We ran WC on monoclinic ordered Sn0.5Ge0.5S0.5Te0.5 (Cm) and found that its calculated bandgap is 0.38 eV.
In the lab, Cu3Pd (Fm-3m) shows a band gap of 0 eV (a metal, no gap). We ran PBE on Cu3Au-type Cu3Pd and found that its calculated bandgap is 0.00 eV.
We ran revPBE on tetragonal titanium nickel silicide (TiNiSi) (P4/nmm) and found that its calculated bandgap is 0.00 eV.
We ran PBE on monoclinic ordered Cs0.5Rb0.5Cd4As3 (P2/m) and found that its calculated bandgap is 0.00 eV.
When the (111) surface of K2S (Fm-3m) (8.3 Å film) is calculated with HSE06@PBE, the calculated bandgap is 3.01 eV.
When a (100) slab of orthorhombic InGa2PAs2 (Imm2) (6.1 Å thick film) is calculated with PBEsol, the calculated bandgap is 0.23 eV.
When a two-dimensional crystal of monoclinic ordered WS1.5Se0.5 (Cm) (1-layer slab) is calculated with HSE06@PBE, the calculated bandgap is 2.44 eV.
When bulk As (grey amorphous) is measured, the band gap is 1.2 eV (300 K). When a two-dimensional crystal of alpha-As (1-layer slab) is calculated with HSE06, the calculated bandgap is 2.23 eV.
In the lab, bulk MgAlB4 (phase not stated) shows a band gap of 0 eV (a metal, no gap). When the (100) surface of MgAlB4 (Immm) (9.1 Å film) is calculated with r2SCAN, the calculated bandgap is 0.00 eV.
In experiments on bulk ZnSb (orthorhombic, Pbca), the band gap is 0.56 eV (0 K). When a (010) slab of orthorhombic ZnSb (Pbca) (7.8 Å thick film) is calculated with HSE06@PBE (remark: doubtful), the calculated bandgap is 0.61 eV.
When bulk YNbO4 (C2/c) is measured, the band gap is 4.1 eV. We ran AM05 on a (001) slab of monoclinic yttrium niobium oxide (YNbO4) (P2/c) (5.3 Å thick film) and found that its calculated bandgap is 4.03 eV.
As measured, bulk AlN (phase not stated) has a band gap of 6.2 eV (298 K, second group's measurement, ±0.1 eV, optical absorption). When a (001) slab of B1 AlN (10.1 Å thick film) is calculated with HSE06+D3(BJ), the calculated bandgap is 4.34 eV.
We ran PBEsol on the (100) surface of Cd2ZnTe3 (Imm2) (4.5 Å film) and found that its calculated bandgap is 2.09 eV.
When monoclinic ordered Cd0.5Zn0.5O (Cm) is calculated with HSE06, the calculated bandgap is 1.44 eV.
In the lab, LiNbO3 (trigonal, R3c) shows a band gap of 4.0 eV. When ilmenite-type LiNbO3 (R-3) is calculated with PBEsol, the calculated bandgap is 3.95 eV.
When bulk HfN (Fm-3m) is measured, the band gap is 0 eV (a metal, no gap). We ran AM05 on a (10-10) slab of hexagonal hafnium nitride (HfN) (P63/mmc) (13.6 Å thick film) and found that its calculated bandgap is 0.00 eV.
When bulk MoP (P-6m2) is measured, the band gap is 0 eV (a metal, no gap). When a (11-20) slab of hexagonal molybdenum phosphide (MoP) (P-6m2) (6.4 Å thick film) is calculated with vdW-DF-C09, the calculated bandgap is 0.00 eV.
We ran rev-vdW-DF2 on a two-dimensional crystal of monoclinic SnPtS2Se2 (C2/m) (2-layer) and found that its calculated bandgap is 0.52 eV.
We ran PBEsol on a slab model of the (100) surface of Sn (around 12 angstroms thick, outermost tin swapped out for indium) and found that its calculated bandgap is 0.00 eV.
In experiments on CdTe (F-43m), the band gap is 1.45 eV (298 K). We ran HSE06 on zinc-blende CdTe (F-43m) and found that its calculated bandgap is 1.62 eV.
We ran PBE0 on trigonal MgHg3S3O (P3m1) (remark: doubtful: the k-mesh, or the interpolation on it, may be too coarse) and found that its calculated bandgap is 0.56 eV.
We ran PBE on a two-dimensional crystal of BiSbSeSTe and found that its calculated bandgap is 1.03 eV.
When the (11-20) surface of In2NAs (P3m1) (3.9 Å film) is calculated with revPBE, the calculated bandgap is 1.62 eV.
We ran HSE06@PBE on a (100) slab of orthorhombic ordered Ba0.5Sr0.5F2 (Pmn21) (8.0 Å thick film) and found that its calculated bandgap is 7.87 eV.